Calculated properties

With PET-OMat-S (machine-learned potential), we obtain for ordered Ba0.75Sr0.25LaNSe (P1, #1) an energy of formation of -1.6 eV per atom. With DFT-HSE06, we obtain for Mo8W (I4/mmm, #139) (remark: doubtful: it includes the strain energy of another functional's geometry) an energy of formation of 0.0 eV per atom. With DFT-r2SCAN, we obtain for potassium tetrachloroaurate (P21/c, #14) an energy of formation of -1.1 eV per atom. In the lab, KAuCl4 (P21/c) shows a formation enthalpy of -609 kJ/mol (isoperibol solution calorimetry). Calculations on Pt4In (Imma) with rev-vdW-DF2 (remark: doubtful: it includes the strain energy of another functional's geometry) yield an energy of formation of -0.2 eV per atom. Calculations on ordered Ba0.5Ca0.5Mn2Bi2 (Pm, #6) with optB88-vdW (remark: not the ground state; doubtful: it includes the strain energy of another functional's geometry) yield an energy of formation of 0.0 eV per atom. With PET-OMat-S (machine-learned potential), we obtain for a sheet of GaAlSe3 (Cmc21) (1 layer) (remark: doubtful: it includes the strain energy of another functional's geometry) an energy of formation of -0.7 eV per atom. Calculations on Pd3V5Ti (Fmm2, #42) with DFT-PBEsol yield an energy of formation of -0.1 eV per atom. With PET-OMat-S (machine-learned potential), we obtain for Cu2Pd6Ge (C2/m, #12) an energy of formation of -0.2 eV per atom. Calculations on Ni3Pt4W2 (C2/m, #12) with r2SCAN-L (remark: doubtful: it includes the strain energy of another functional's geometry) yield an energy of formation of -0.2 eV per atom. With HSE06+D3(BJ), we obtain for ordered MoSe1.5Te0.5 (Pm, #6) (remark: doubtful: it includes the strain energy of another functional's geometry) an energy of formation of -0.5 eV per atom. Calculations on HgZnBa3P4 (Cm, #8) with DFT-PBEsol yield an energy of formation of -0.8 eV per atom. With SevenNet-0 (machine-learned potential), we obtain for ordered In0.75Ga0.25P0.75Sb0.25 (Amm2, #38) an energy of formation of -0.2 eV per atom. With DFT-HSE06, we obtain for Y2HfP3 (I4/mmm) (remark: doubtful: it includes the strain energy of another functional's geometry) an energy of formation of -1.7 eV per atom. With DFT-PBEsol, we obtain for VAlGa2Mg2S6Se2 (Cm, #8) an energy of formation of -0.9 eV per atom. Calculations on ordered In0.2Al0.6Ga0.2P0.6As0.4 (Cm, #8) with DFT-HSE06 yield an energy of formation of -0.6 eV per atom. With WC, we obtain for Li3Ba3SbBi2 (P-62m, #189) an energy of formation of -0.9 eV per atom.